Calculated properties

| crystal | space group | case | measured | functional | remark | result |
|---|---|---|---|---|---|---|
| ScB4P5 | R3m, #160 | - | - | DFT-PBEsol | - | mass density 3.053 g/cm³; average nearest-neighbour interatomic distance 2.016 angstrom; unit cell dimension a 3.193 angstrom; c 44.93 angstrom; avg. 1NN shell distance (P site) 1.956 angstrom |
| Ag4OI2 | I4/mmm, #139 | - | - | DFT-PBEsol | - | mass density 7.809 g/cm³; average nearest-neighbour interatomic distance 2.439 angstrom; unit cell dimension a 4.392 angstrom; c 15.46 angstrom; avg. 1NN shell distance (Ag site) 2.267 angstrom |
| LiNaO2 (lithium sodium oxide) | P4/mmm, #123 | - | - | DFT-PBEsol | - | mass density 2.356 g/cm³; average nearest-neighbour interatomic distance 2.217 angstrom; unit cell dimension a 3.138 angstrom; c 4.433 angstrom; average distance from the Li site to its 6 nearest neighbors 2.218 angstrom |
| L12 MnZn3 | Pm-3m | spins alternating (110) planes | - | DFT-PBE | - | mass density 7.494 g/cm³; average nearest-neighbour interatomic distance 2.693 angstrom |
| VMo2CrN4 (vanadium molybdenum chromium nitride) | P-3m1, #164 | - | - | DFT (LDA) | - | mass density 8.174 g/cm³; average nearest-neighbour interatomic distance 2.070 angstrom; unit cell dimension a 2.779 angstrom; c 10.65 angstrom; average distance from the V site to its 6 nearest neighbors 2.072 angstrom |
| In4PAsSb2 | Ama2, #40 | - | - | DFT (LDA) | - | mass density 5.648 g/cm³; average nearest-neighbour interatomic distance 2.607 angstrom; unit cell dimension a 8.777 angstrom; lattice parameter b 8.780 angstrom; c 12.34 angstrom |
| MnFeB2 (manganese iron boride) | Pmc2_1, #26 | - | - | DFT-PBEsol | - | mass density 6.873 g/cm³; average nearest-neighbour interatomic distance 1.966 angstrom; unit cell dimension a 2.952 angstrom; lattice parameter b 4.034 angstrom; c 5.373 angstrom; average distance from the Mn site to its 7 nearest neighbors 2.146 angstrom |
| full-Heusler Ru2MnSn | - | - | a = 6.217 Å (powder) | DFT-PBEsol | not the ground state | mass density 10.73 g/cm³; average nearest-neighbour interatomic distance 2.663 angstrom; unit cell dimension a 6.151 angstrom; average distance from the Mn site to its 8 nearest neighbors 2.663 angstrom |
| Ru-Cu-Al compound Ru2CuAl5 | Pmm2, #25 | - | - | DFT-PBEsol | - | mass density 6.065 g/cm³; average nearest-neighbour interatomic distance 2.570 angstrom; unit cell dimension a 3.106 angstrom; lattice parameter b 4.109 angstrom; c 8.594 angstrom; average distance from the Ru site to its 13 nearest neighbors 2.762 angstrom |
| MgSnN2 | I-42d | - | - | DFT-PBE | - | mass density 4.956 g/cm³; average nearest-neighbour interatomic distance 2.100 angstrom; unit cell dimension a 4.874 angstrom; c 9.648 angstrom; average distance from the Sn site to its 4 nearest neighbors 2.096 angstrom |
| Sn2GePb | Pmm2, #25 | - | - | DFT-PBEsol | - | mass density 6.506 g/cm³; average nearest-neighbour interatomic distance 2.736 angstrom; unit cell dimension a 4.504 angstrom; lattice parameter b 4.546 angstrom; c 6.447 angstrom; average distance from the Pb site to its 4 nearest neighbors 2.806 angstrom |
| Pb2SiC | Cm, #8 | - | - | DFT (r2SCAN) | - | mass density 8.553 g/cm³; average nearest-neighbour interatomic distance 2.234 angstrom; unit cell dimension a 18.61 angstrom; lattice parameter b 3.300 angstrom; c 5.871 angstrom; β angle of the conventional unit cell 101.8 ° |
| MgZnSe2 | P3m1 | - | - | DFT-PBE | - | mass density 4.070 g/cm³; average nearest-neighbour interatomic distance 2.523 angstrom; unit cell dimension a 4.143 angstrom; c 20.39 angstrom; average distance from the Se site to its 4 nearest neighbors 2.541 angstrom |
| Heusler Ni2VSn | Fm-3m | - | a = 6.04 Å (L2_1) | DFT-PBEsol | - | mass density 8.997 g/cm³; average nearest-neighbour interatomic distance 2.582 angstrom; unit cell dimension a 5.962 angstrom; average distance from the V site to its 8 nearest neighbors 2.582 angstrom |
| HfW2N3 | P2/m | - | - | DFT (r2SCAN) | - | mass density 15.33 g/cm³; average nearest-neighbour interatomic distance 2.170 angstrom; unit cell dimension a 5.113 angstrom; lattice parameter b 2.970 angstrom; c 8.393 angstrom; β angle of the conventional unit cell 91.11 ° |
| zinc-blende CdS | F-43m, #216 | +3% uniaxial strain along [001] | unstrained CdS (cubic, F-43m): density 4.82 g/cm³ | DFT-PBEsol | - | mass density 4.816 g/cm³; average nearest-neighbour interatomic distance 2.530 angstrom; shortest Cd nearest-neighbour distance 2.530 angstrom; d_max from Cd to its first coordination shell 2.530 angstrom; mean transverse strain ε_trans -1.265 % |
| SnSi2 | Cm | - | - | DFT-PBEsol | - | mass density 3.980 g/cm³; average nearest-neighbour interatomic distance 2.458 angstrom; unit cell dimension a 17.90 angstrom; lattice parameter b 4.094 angstrom; c 8.178 angstrom; β angle of the conventional unit cell 103.0 ° |
| RbYOSe | Pmm2, #25 | - | - | DFT-PBEsol | - | mass density 3.795 g/cm³; average nearest-neighbour interatomic distance 2.463 angstrom; unit cell dimension a 3.765 angstrom; lattice parameter b 4.625 angstrom; c 6.769 angstrom; average distance from the Y site to its 2 nearest neighbors 2.144 angstrom |
| Sr2BiTaO6 | Amm2 | - | - | DFT (r2SCAN) | - | mass density 4.752 g/cm³; average nearest-neighbour interatomic distance 2.028 angstrom; unit cell dimension a 7.731 angstrom; lattice parameter b 6.127 angstrom; c 9.755 angstrom; average distance from the Sr site to its 3 nearest neighbors 2.476 angstrom |
| SnTiO4 (tin titanium oxide) | I4_1/amd, #141 | - | - | DFT-PBEsol | - | mass density 5.268 g/cm³; average nearest-neighbour interatomic distance 1.844 angstrom; unit cell dimension a 6.648 angstrom; c 6.578 angstrom; average distance from the Sn site to its 8 nearest neighbors 2.251 angstrom |
| rock-salt CrN | Fm-3m | - | density 6.14 g/cm³ (fcc), a = 4.15 Å (cubic, 298 K) | DFT (LDA) | not the ground state | mass density 6.888 g/cm³; average nearest-neighbour interatomic distance 1.996 angstrom; unit cell dimension a 3.993 angstrom; average distance from the Cr site to its 6 nearest neighbors 1.996 angstrom |
| graphite (C) | P6_3/mmc, #194 | - | density 2.26 g/cm³ (hex), a = 2.456, c = 6.706 Å (graphite) | rev-vdW-DF2 | - | mass density 2.283 g/cm³; average nearest-neighbour interatomic distance 1.424 angstrom; unit cell dimension a 2.466 angstrom; c 6.639 angstrom; minimum distance from C to any other atom 1.424 angstrom |
| cubic Si3N4 | - | - | density 3.93 g/cm³ (γ, structural data), a = 7.732 Å (cubic spinel (c-Si3N4), 0 K, synchrotron x-ray powder diffraction) | DFT-PBE | - | mass density 3.946 g/cm³; average nearest-neighbour interatomic distance 1.816 angstrom; unit cell dimension a 7.788 angstrom; avg. 1NN shell distance (Si site) 1.865 angstrom |
| LaNbO4 (lanthanum niobium oxide) | P2/c, #13 | - | LaNbO4 (monoclinic, C2/c): density 5.906 g/cm³ (powder, X-ray density, XRD unit cell) | DFT-PBEsol | - | mass density 6.071 g/cm³; average nearest-neighbour interatomic distance 1.994 angstrom; unit cell dimension a 5.276 angstrom; lattice parameter b 5.659 angstrom; c 5.454 angstrom; β angle of the conventional unit cell 96.40 ° |